Ga1 S1 (space group R-3m) | vdW-DF-cx | calculated least direct gap 1.55 eV [experimental value: Ga1 S1 (3-layer polytype, R-3m): band gap 2.55 eV (film, room-temperature photoluminescence)]
Ag2 Ba1 O2 (space group I4_1/amd) | HSE06+D3 | calculated least direct gap 3.12 eV | density 7.21 g/cm³ | energy above competing phases 78 meV/atom
BaSrCaSeO6 (space group F-43m) | HSE06 | calculated least direct gap 4.48 eV
As1 Be2 Li2 Sb1 (space group P-4m2) | HSE06 | calculated least direct gap 1.77 eV | calculated band gap with spin-orbit coupling 1.59 eV
Cu2BeF6 (space group Pnma) | PBEsol | calculated least direct gap 0.87 eV
LiPbSeBr (space group P4/nmm) | HSE06 | calculated least direct gap 1.64 eV
Rb2 Te3 Zn1 (space group C2/m) | HSE06 | calculated least direct gap 1.83 eV
PdGeS3 (space group C2/m) | HSE06 | calculated least direct gap 2.96 eV | density 3.45 g/cm³ | energy above competing phases -16 meV/atom [experimental value: PdGeS3 (monoclinic): density 4.298 g/cm³ (X-ray density)]
NaSrAs (space group P-62m) | HSE06 | calculated least direct gap 1.60 eV
B2 Ba1 S4 (space group I422) | HSE06 | calculated least direct gap 3.68 eV
Al1 Na1 O8 Si3 (space group C2) | HSE06 | calculated least direct gap 6.81 eV
K4BeP2 (space group R-3m) | r2SCAN | calculated least direct gap 1.59 eV
GeH (space group P63/mmc) | HSE06+D3 | calculated least direct gap 1.92 eV | density 3.02 g/cm³
O4 Rb2 Ti1 Zn1 (space group I-4) | HSE06 | calculated least direct gap 5.50 eV
Al2 Bi1 La1 O6 (space group R3) | HSE06 | calculated least direct gap 4.74 eV | calculated band gap with spin-orbit coupling 4.02 eV
Hg2 O4 U1 (space group P2/m) | r2SCAN+rVV10 | calculated least direct gap 2.07 eV